DFT results

HSE06 hybrid DFT run on Mg2ZnO3, (001) film, about 9 Å thick ({110} on the underlying cubic axes) finished: calculated minimum direct band gap = 2.751 eV
DFT (PBEsol) run on TiSiN2O (Cc), (010) surface plane, 11.6 Å thick finished: specific surface energy = 1.60 J m-2
DFT (PBEsol) run on CdZn2Mg4O7 (C2/m) finished: average electron effective mass = 0.26 m_0
DFT-LDA run on Al2Ni4CoSi3 (Amm2) finished: electronic density of states near the Fermi level (within about 0.4 eV) = 0.391 states/eV per atom
Stillinger-Weber (force field) run on HgCd2Zn3S6 (Pm) finished: bulk modulus K = 75 GPa
DFT-LDA run on Ni2Fe (Pmmm) finished: net magnetic moment μ = 1.26 μ_B/atom [measured: Ni2Fe (alloy, Fm-3m): saturation moment per atom = 1.444 μB (2 K, SQUID)]
RPBE run on In2TeS (Pmn21), (100) surface, 6.3 Å film finished: electron affinity = 4.57 eV
DFT (PBEsol) run on B2 ZnTi, (110) surface plane, 6.6 Å thick finished: work function = 4.42 eV